Computed values

formula & symmetry & case & theory & remark & calculated E$_{g}$ [eV] & measured \\
\hline
WSSe & R3m & +1.5% biaxial strain in the (0001) plane, other dimensions held & PBE+D3(BJ) & - & 0.9 & WSSe (R3m): optical gap 1.77 eV (film, 1 layer, 295 K, micro-photoluminescence peak) \\
Li$_{2}$CuW$_{2}$O$_{8}$ & P$\bar{1}$ & +3% uniaxial strain along [100], other dimensions held & DFT-PBE & - & 0.6 & - \\
Hf3Pt2Si3 & Cmcm & - & DFT-r2SCAN & - & 0.0 & - \\
Mg$_{2}$Pt$_{2}$TlHgSi$_{2}$ & P3m1 & +0.8% biaxial strain in the (0001) plane & DFT-PBE & - & 0.0 & - \\
β-germanium(IV) bromide & - & at 2 GPa & HSE06@PBE & - & 4.0 & - \\
Al$_{3}$PAs$_{2}$ & I$\bar{4}$m2 & -0.75% uniaxial strain along [100] & GW (G0W0@PBE) & - & 2.1 & - \\
Cd$_{3}$HgTe$_{4}$ & Pm & - & HSE06@PBE & - & 1.1 & Cd0.75Hg0.25Te (alloy, F-43m): optical gap 1.03 eV (film, electrodeposited, annealed at 300 C, optical absorption) \\
Hf3SnO8 & P-4m2 & - & DFT-r2SCAN & - & 3.1 & - \\
HfTi3O8 & Cm & at 20 GPa & DFT-r2SCAN & - & 3.5 & - \\
HfZrNb$_{2}$O$_{8}$ & Amm2 & +1% biaxial strain in the (001) plane & DFT-PBEsol & - & 0.0 & - \\
Hf$_{3}$N$_{2}$O$_{3}$ & Cmcm & +2.25% uniaxial strain along [001], other dimensions held & rev-vdW-DF2 & - & 3.4 & - \\
HfSnS$_{2}$Se$_{2}$ & P3m1 & +1.5% biaxial strain in the (0001) plane & DFT-PBE & - & 0.6 & - \\
SrCaAl$_{4}$Si$_{4}$ & P2/m & - & DFT-PBE & - & 0.0 & - \\
LiNbO3-type ZnTiO3 & R3c & - & PBEsol0 & - & 5.2 & ZnTiO3 (R-3): band gap 3.06 eV \\
ZrSiC$_{2}$ & P3m1 & -0.8% biaxial strain in the (0001) plane & HSE06@PBE & - & 1.6 & - \\
Mo$_{3}$Cr$_{3}$Si$_{2}$ & R32 & -1.5% uniaxial strain along [0001] & DFT-r2SCAN & - & 0.0 & - \\
Ag$_{2}$InSn & P3m1 & - & RPBE & - & 0.0 & - \\
CuGaF$_{2}$Cl$_{2}$ & P4mm & on the lattice of CuInF2Cl2 & RPBE & - & 0.0 & - \\
rhodium triantimonide & Im$\bar{3}$ & -1.2% biaxial strain in the (001) plane & DFT-PBE & - & 0.0 & - \\
rutile (titania) & - & - & DFT-PBEsol & - & 1.9 & band gap 3.0 eV (rutile, direct) \\
NiFe & R$\bar{3}$m & +1% uniaxial strain along [0001] & PW91 & - & 0.0 & - \\
ZrPtSe$_{4}$ & P2/m & at 1 GPa & GFN1-xTB (tight binding) & doubtful: it relaxed to a cell whose proportions differ from the given one's by over 8% & 0.0 & - \\
sinoite (disilicon dinitride oxide) & - & -3% biaxial strain in the (010) plane, other dimensions held & DFT-HSE06 & - & 7.2 & - \\
FeNi5 & P-3m1 & at 8 GPa & WC & - & 0.0 & - \\
LiNbO3-type TiFeO$_{3}$ & - & +0.5% biaxial strain in the (0001) plane & DFT-PBE & doubtful: the gap is so narrow that the bands may be crossed or inverted & 0.1 & - \\
GaScO$_{3}$ & P3m1 & on the lattice of AlScO3 & GW (G0W0@PBE) & - & 3.6 & - \\
inverse perovskite Ba$_{3}$PbO & - & - & vdW-DF-cx & - & 0.0 & - \\
ZrNiSi2 & Pmn21 & +3% uniaxial strain along [001], other dimensions held & DFT (LDA) & - & 0.0 & - \\
PTO & P6$_{3}$/mmc & - & optB88-vdW & - & 1.9 & - \\
RbCs4I3Br2 & P4/mmm & - & DFT-r2SCAN & - & 4.2 & - \\
CdI2-type magnesium bromide & - & +0.5% biaxial strain in the (0001) plane & PBE+D3(BJ) & - & 4.3 & unstrained MgBr2 (P-3m1): band gap 8.2 eV \\
AuAgPb$_{3}$ & C2 & - & DFT (LDA) & - & 0.0 & - \\